YTiInGa (space group F-43m) was studied in r2SCAN+D3(BJ) (remark: not the ground state), where its density of states N(E) averaged over approximately E_F ± 0.2 eV equals 0.627 states/eV per atom, its ⟨v_F⟩ equals 4.362 10⁵ m/s, its spin polarization ratio near the Fermi energy equals 32.33 % and its highest spin magnetic moment among all atomic sites equals 1.480 μB.

tetragonal intermetallic MoAu₆Al (space group P4/mmm) was studied in r2SCAN+rVV10 (remark: not the ground state), where its net magnetic moment μ equals 0.38 Bohr magnetons per atom.

Within DFT (r2SCAN), Mg2NiN2 (space group Fmmm) is found to have a highest Γ-point phonon frequency of the simulation cell of 787.6 cm⁻¹ and a highest spin magnetic moment among all atomic sites of 1.175 μB.

Within DD-RSH-CAM, SrPb3O4 (space group I4mm) is found to have a computed min. direct gap of 3.823 eV.

Measurements on CuInTe2 (I-42d) find a formation enthalpy of -107.1 kJ/mol, or -0.2775 eV/atom. CuAu-ordered CuInTe2 (space group P-4m2) was studied in DFT (LDA) (remark: doubtful: it includes the strain energy of another functional's geometry), where its formation enthalpy equals -0.20 eV atom⁻¹.

rhombohedral ZnGePAs (space group R3m) was studied in DFT (LDA), where its density of states N(E) averaged over approximately E_F ± 0.2 eV equals 0.092 states/eV per atom.

When unstrained BaCu3O4 (Cmmm) is measured, the volume is 14.97 Å³/atom (diffraction). orthorhombic BaCu₃O₄ (barium copper oxide) (space group Cmmm) (+1% biaxial strain in the (010) plane) was studied in DFT (r2SCAN), where its mean atomic volume equals 15.2 Å^3/atom.

Within PET-OMAD-S (machine-learned potential), PbCd2SeTe2 (space group Cm) (-1.5% uniaxial strain along [010]) is found to have a mean atomic volume of 35.1 Å^3/atom.

Within hybrid DFT (HSE06), tetragonal intermetallic NbAu₄ (space group I4/m) (-0.8% uniaxial strain along [001]) is found to have a lowest zone-center optical phonon frequency (negative if imaginary) of 81.89 cm⁻¹.

BaMg4Sn2Si (space group P4/mmm) was studied in DFT-PBEsol, where its formation enthalpy equals -0.37 eV atom⁻¹.

Within DFT-PBEsol, cubic intermetallic VMo (space group Pm-3m) is found to have a compression modulus of 244 GPa.

Within DFT (LDA), orthorhombic ReFeB₂ (rhenium iron boride) (space group Amm2) is found to have a density of states N(E) averaged over approximately E_F ± 0.2 eV of 0.735 states/eV per atom, a ⟨v_F⟩ of 2.849 10⁵ m/s, a spin polarization ratio near the Fermi energy of -41.92 % and a highest spin magnetic moment among all atomic sites of 1.330 μB.

orthorhombic CaSn₂Se₃ (calcium tin selenide) (space group Immm) (+1.5% shear strain between [001] and [010]) was studied in DFT (r2SCAN) (remark: doubtful: the cell may not be fully relaxed), where its computed min. direct gap equals 0.819 eV.

Within DFT (r2SCAN), orthorhombic Mo₂CoB₂ (molybdenum cobalt boride) (space group Immm) (+1% biaxial strain in the (001) plane) is found to have a longest B bond length in the first coordination shell of 2.088 angstrom and an out-of-plane strain ε_⊥ for the (001) orientation of -0.644 %.

Within DFT (r2SCAN), rhombohedral Ca₂BiI (calcium bismuth iodide) (space group R-3m) (remark: without LO-TO splitting) is found to have a highest Γ-point phonon frequency of 199 cm⁻¹.

rhombohedral Sc₆InGaN₈ (scandium indium gallium nitride) (space group R3m) was studied in DFT (r2SCAN), where its formation enthalpy equals -1.64 eV atom⁻¹.

orthorhombic intermetallic Ba₂CdIn (space group Immm) was studied in DFT-PBEsol, where its mean atomic volume equals 36.0 Å^3/atom.

CaPdZnGa (space group R3m) was studied in TASK, where its computed band-gap energy equals 0.00 eV.

In the lab, Ti3Cu4 (I4/mmm) shows a volume of 13.86 Å³/atom (diffraction). Ti3Cu4 (space group I4/mmm) was studied in PET-OMat-S (machine-learned potential), where its mean atomic volume equals 14.0 Å^3/atom.

Within rVV10, rhombohedral CaAl₂S₄ (calcium thioaluminate) (space group R-3m) is found to have a compression modulus of 41 GPa.

Within hybrid DFT (HSE06), SrCu2Se2 (space group P-3m1) is found to have a lowest zone-center optical phonon frequency (negative if imaginary) of 50.84 cm⁻¹.

Within DFT (r2SCAN), rhombohedral intermetallic CaPdAgGa (space group R3m) (on the lattice of CaPdCuGa) is found to have an average nearest-neighbour interatomic distance of 2.682 angstrom and a mean distance d_avg of the 10 nearest atoms from the Ag site of 2.873 angstrom.

tetragonal Ag₂CdSiSe₄ (space group I-42m) was studied in SevenNet-l3i5+D3(BJ) (machine-learned potential), where its mean atomic volume equals 25.4 Å^3/atom.

MgPb2SnSe4 (space group C2/m) (at 2 GPa) was studied in PET-OMat-S (machine-learned potential) (remark: without LO-TO splitting), where its highest Γ-point phonon frequency equals 198 cm⁻¹.